Formula, Symmetry, System, Method, Remark, Result, experimental value
MoWS2Se2, Pm, "+3% biaxial strain in the (001) plane, other dimensions held", r2SCAN+D3(BJ), -, average nearest-neighbour interatomic distance 2.464 Å; shortest Mo–neighbor distance in the first coordination shell 2.429 Å; longest Mo–X distance (X = first-shell neighbor) 2.558 Å, -
GeBi2Se2Te2, -, sheet, DFT-PBE, -, cell parameter a 4.221 Å; average nearest-neighbour interatomic distance 2.931 Å; thickness between the outermost atoms 11.10 Å, -
hafnium tin oxide (HfSnO4), I4_1md, -, DFT-HSE06, -, computed minimum vertical band gap 3.732 eV, -
Y3TaO7, Cmme, -, SevenNet-0 (machine-learned potential), -, total energy with respect to the C2221 structure 255.0 meV per atom, -
B2 cobalt aluminide, Pm-3m, -, DFT-PBEsol, -, electronic DOS in a window of about ±0.2 eV centered on the Fermi energy 0.408 states/eV per atom; mean magnitude of the group velocity on the Fermi surface 2.905 10⁵ m/s, -
ferroelectric lithium niobate, -, at 3 GPa, DFT-PBE, -, hole conductivity effective mass (directional harmonic mean) 1.895 mₑ, -
ordered GeS0.5Se0.5, -, "2D sheet, on the lattice of Sn2SSe", DFT-HSE06, -, computed energy band gap 1.91 eV, -
Ni2Co2GeSi3, Pm, +0.8% biaxial strain in the (001) plane, DFT-r2SCAN, -, electronic DOS in a window of about ±0.2 eV centered on the Fermi energy 0.342 states/eV per atom, -
indium gallium aluminum oxide (InGaAl2O6), Cm, -, DFT-PBEsol, without LO-TO splitting, highest optical phonon frequency at Γ 766 1/cm, -
rutile magnesium fluoride, -, -, DFT-HSE06, -, computed minimum vertical band gap 9.155 eV, "optical gap 11.8 eV (single crystal, approximate one-photon absorption edge)"
ordered TaAs0.5P0.5, Imm2, "+2.25% uniaxial strain along [100], other dimensions held", DFT-PBEsol, doubtful, electronic DOS in a window of about ±0.2 eV centered on the Fermi energy 0.146 states/eV per atom, -
AuCuIn8, C222, -3% biaxial strain in the (001) plane, DFT-PBEsol, -, mean atomic volume 22.6 A^3/atom, -
cadmium metastannate (CdSnO3), R32, -, PBE0@PBE, -, computed minimum vertical band gap 2.846 eV, CdSnO3 (Pnma): band gap 3.0 eV (powder)
platinum hydride (PtH4), I4_1md, -, PET-OMAD-S (machine-learned potential), -, lowest optical-branch frequency at the BZ center (negative for an imaginary mode) 60.70 1/cm, -
Ba3MgNb2O9, P-3m1, at 5 GPa, HSE06@PBE, -, computed energy band gap 4.72 eV, -
Cd4P6ICl, C2, -1.6% biaxial strain in the (010) plane, GLLB-SC, -, hole conductivity effective mass (directional harmonic mean) 0.513 mₑ, -
ordered Ge0.5Si0.5O2, P321, at 3 GPa, BLYP, -, hole conductivity effective mass (directional harmonic mean) 2.246 mₑ, -
magnesium iron oxide (MgFeO3), R-3, +4.5% biaxial strain in the (0001) plane, DFT-PBE, -, net magnetization 0.40 μ_B/atom, -
hafnium titanium osmium arsenide (HfTiOs2As2), Amm2, -, PET-OMat-S (machine-learned potential), -, B_0 194 GPa, -
barium strontium hafnium oxide (BaSrHf2O6), Fm-3m, -1.2% biaxial strain in the (001) plane, DFT-r2SCAN, -, computed energy band gap 4.24 eV, -
Cd4SSeTe2, Pm, +2.4% biaxial strain in the (001) plane, RPBE, -, strain energy per atom 5.169 meV per atom; average of the two in-plane principal stresses (tension taken as positive) 1.338 GPa, -
chromium manganese oxide (CrMnO4), Cmmm, at 5 GPa, rSCAN, -, net magnetization 0.17 μ_B/atom, "Mn0.5Cr0.5O2 (alloy, orthorhombically distorted rutile, CaCl2 type, Pnnm) at ambient pressure: saturation moment per atom 0.107 μB"
ZrPbNAs, P3m1, -, DFT (LDA), -, computed energy band gap 0.00 eV, -
SnGe2SiO8, C2/m, -, DFT-r2SCAN, -, cell parameter a 8.782 Å; lattice parameter b 5.852 Å; lattice parameter c 4.470 Å; ρ 6.073 g/cm^3; average nearest-neighbour interatomic distance 1.841 Å; cell angle beta (conventional cell) 91.04 deg, -